DFT results

[rev-vdW-DF2] tetragonal Ni1 Ti3 [P4/mmm, no. 123], on the lattice of Zr3Ni: average DOS within approximately ±0.2 eV of the Fermi level = 1.717 states/eV per atom, ⟨vF⟩ = 1.661 10⁵ m/s
[HSE06] tetragonal Ir2 La1 Zn2 [I4/mmm, no. 139]: average DOS within approximately ±0.2 eV of the Fermi level = 0.330 states/eV per atom
[WC] Co4Rh [I4/m], +1% biaxial strain in the (001) plane: average DOS within approximately ±0.2 eV of the Fermi level = 1.266 states/eV per atom, spin polarization near EF = -64.05 %, highest spin magnetic moment among all atomic sites = 1.797 μB
[LDA] monoclinic Ni5 V1 [C2/m, no. 12], +1% uniaxial strain along [001]: average DOS within approximately ±0.2 eV of the Fermi level = 1.038 states/eV per atom
[MGGAC] orthorhombic C4 Si3 W1 [Amm2, no. 38], -1.5% biaxial strain in the (001) plane: average DOS within approximately ±0.2 eV of the Fermi level = 0.217 states/eV per atom
[LDA (VWN)] orthorhombic Sn1 Zr5 [Cmmm, no. 65] (remark: doubtful: the average over energy may be far from the value at the Fermi level itself, and can even change the other way): average DOS within approximately ±0.2 eV of the Fermi level = 1.104 states/eV per atom
[HSE12s+SOC] rhombohedral Ca1 Se2 Y1 [R-3m, no. 166]: average DOS within approximately ±0.2 eV of the Fermi level = 0.330 states/eV per atom, ⟨vF⟩ = 6.949 10⁵ m/s
[HSE06] cubic Mg1 Sn1 Zn1 [F-43m, no. 216]: average DOS within approximately ±0.2 eV of the Fermi level = 0.192 states/eV per atom, ⟨vF⟩ = 9.593 10⁵ m/s
[r²SCAN+D3(BJ)-ATM+SOC] rock salt hafnium(III) nitride, +2% biaxial strain in the (111) plane, other dimensions held: average DOS within approximately ±0.2 eV of the Fermi level = 0.299 states/eV per atom, ⟨vF⟩ = 10.74 10⁵ m/s, unscreened plasma energy averaged over polarisation directions = 8.920 eV, basal-plane Drude plasma energy ħω_p = 8.919 eV, bare c-axis plasma frequency ωp,c = 8.923 eV, ρ0λ averaged over transport directions = 7.028 10⁻¹⁶ Ω m² [experiment: HfN (Fm-3m): plasma energy 8.01 eV (film, 295 K, Drude-Lorentz fit to published optical spectra), plasma energy 8.09 eV (film, 295 K, Drude-Lorentz fit to published optical spectra), plasma energy 7.3 eV (film, 295 K, Drude-Lorentz fit to published optical spectra)]
[vdW-DF-cx] tetragonal Si1 Ta3 [I4/mmm, no. 139]: average DOS within approximately ±0.2 eV of the Fermi level = 0.977 states/eV per atom
[WC] Si2GeSn [P3m1], -1% biaxial strain in the (10-10) plane (remark: doubtful: the average over energy may be far from the value at the Fermi level itself, and can even change the other way): average DOS within approximately ±0.2 eV of the Fermi level = 0.141 states/eV per atom
[LDA] orthorhombic Co1 In2 Ir3 Zr2 [C222, no. 21], +3% biaxial strain in the (010) plane: average DOS within approximately ±0.2 eV of the Fermi level = 0.500 states/eV per atom, spin polarization near EF = 10.77 %, highest spin magnetic moment among all atomic sites = 0.482 μB
[optPBE-vdW] tetragonal Co2 Ge2 Sr1 [I4/mmm, no. 139]: average DOS within approximately ±0.2 eV of the Fermi level = 0.496 states/eV per atom
[MGGAC] Hf2Ti2O [P4/mmm], +2% uniaxial strain along [110], other dimensions held: average DOS within approximately ±0.2 eV of the Fermi level = 0.632 states/eV per atom
[PBEsol] orthorhombic Al1 Ga2 Mn3 [Cmmm, no. 65]: average DOS within approximately ±0.2 eV of the Fermi level = 0.496 states/eV per atom, spin polarization near EF = -33.47 %, G_VRH = 81.35 GPa, E_VRH = 207.0 GPa, highest spin magnetic moment among all atomic sites = 2.435 μB, ν_VRH = 0.272
[PBEsol] monoclinic Cr1 Mn2 Ta2 V1 [C2/m, no. 12]: average DOS within approximately ±0.2 eV of the Fermi level = 1.113 states/eV per atom, spin polarization near EF = 15.80 %, G_VRH = 85.48 GPa, E_VRH = 229.9 GPa, highest spin magnetic moment among all atomic sites = 0.715 μB, ν_VRH = 0.344
[SCAN] HfTiPd2W2 [Imm2], +2.25% uniaxial strain along [010], other dimensions held: average DOS within approximately ±0.2 eV of the Fermi level = 1.036 states/eV per atom
[HSE06] cubic Al1 Mg1 Sc2 [Fm-3m, no. 225], on the lattice of MgY2Al: average DOS within approximately ±0.2 eV of the Fermi level = 0.619 states/eV per atom, ⟨vF⟩ = 3.902 10⁵ m/s
[HSE06] orthorhombic Al2 Co1 Y1 [Cmcm, no. 63]: average DOS within approximately ±0.2 eV of the Fermi level = 0.545 states/eV per atom
[r2SCAN] PdSb2 [Pnnm], +1.2% uniaxial strain along [010]: average DOS within approximately ±0.2 eV of the Fermi level = 0.371 states/eV per atom, E_strained − E_unstrained = 1.558 meV atom⁻¹, axial stress under uniaxial loading (tensile positive) = 1.660 GPa
[PBEsol+SOC] tetragonal As1 Zr2 [I4/mmm, no. 139], -2% uniaxial strain along [001]: average DOS within approximately ±0.2 eV of the Fermi level = 0.623 states/eV per atom
[LDA (VWN)] tetragonal Os1 Sc2 Zn3 [P4/mmm, no. 123], on the lattice of Mg3Sc2Os: average DOS within approximately ±0.2 eV of the Fermi level = 0.429 states/eV per atom
[HSE06] BaAg2GaSn [Imm2]: average DOS within approximately ±0.2 eV of the Fermi level = 0.340 states/eV per atom
[r2SCAN] orthorhombic Nb2 Pd1 Si2 [Immm, no. 71], +0.75% uniaxial strain along [100]: average DOS within approximately ±0.2 eV of the Fermi level = 0.303 states/eV per atom, E_strained − E_unstrained = 0.592 meV atom⁻¹, axial stress under uniaxial loading (tensile positive) = 1.739 GPa